Sr2AsCl (space group R-3m), biaxially strained by +3% in the (0001) plane, cell otherwise fixed by DFT (PBEsol) -> energy difference ΔE with respect to the unstrained lattice 13.61 meV atom⁻¹, average in-plane stress (σ_xx + σ_yy)/2 (tensile > 0) 2.273 GPa
CaCd2Ga2N4 (space group Cm), fixed CaMg2Ga2N4 cell by DFT (r2SCAN) (remark: doubtful) -> average high-frequency dielectric constant 6.943, long-wavelength refractive index n_∞ averaged over polarisation directions 2.635
Zr2InZn (space group P4/mmm) by PET-OMAD-S (machine-learned potential) -> Hill shear modulus 45.45 GPa, Hill-averaged Young's modulus 118.4 GPa, stiffness matrix element C11 138.2 GPa, stiffness matrix element C12 75.42 GPa, stiffness matrix element C13 82.88 GPa, stiffness matrix element C33 139.5 GPa
GaAl2As2Sb (space group Imm2), (010) plane strained biaxially by +3.6% by PET-OMAD-S (machine-learned potential) -> energy difference ΔE with respect to the unstrained lattice 24.07 meV atom⁻¹, average in-plane stress (σ_xx + σ_yy)/2 (tensile > 0) 4.145 GPa
ordered Cd0.25Hg0.75Te (space group R3m), pressure: 2 GPa by DFT (PBEsol) -> lowest ω_opt(Γ) (< 0 if imaginary) 16.04 cm^-1
YAuAgMg (space group F-43m) by DFT (r2SCAN) -> density 8.380 g/cc, average nearest-neighbor distance ⟨d_NN⟩ 2.996 Å, a 6.920 Å, Mg-site bond length averaged over the 8 nearest neighbours 2.996 Å
TiSe2 (space group I4_1/amd) by GFN1-xTB (tight binding) (remark: doubtful: it relaxed to a cell whose proportions differ from the given one's by over 8%) -> atomic volume 23 A^3/atom [measured: TiSe2 (P-3m1): volume 21.80 Å³/atom (diffraction)]
LaYCu2Ge2 (space group P-3m1) by DFT (PBEsol) -> heat of formation -0.7 eV atom⁻¹
MoPt2Ag (space group P4/mmm) by DFT (PBEsol) -> Debye temperature (elastic) 327.4 K
SrGeTeO6 (space group P312) by DFT (r2SCAN) -> lowest ω_opt(Γ) (< 0 if imaginary) 126.5 cm^-1, orientation-averaged phonon thermal conductivity at 300 K 9.839 W/m-K, κ_ph(300 K) perpendicular to the c axis 12.08 W/m-K, c-axis lattice thermal conductivity at 300 K 5.358 W/m-K, directionally averaged lattice thermal conductivity at 300 K without isotope scattering 10.01 W/m-K
CoCu8 (space group I4/mmm), fixed CoNi8 cell by r2SCAN+rVV10 -> total magnetic moment per atom 0.2 μ_B/atom
CaCu (space group Cmcm), fixed CaAu cell by DFT (r2SCAN) -> D(E) averaged from about 0.2 eV below to about 0.2 eV above E_F 0.519 states/eV per atom, average Fermi velocity 5.869 10⁵ m/s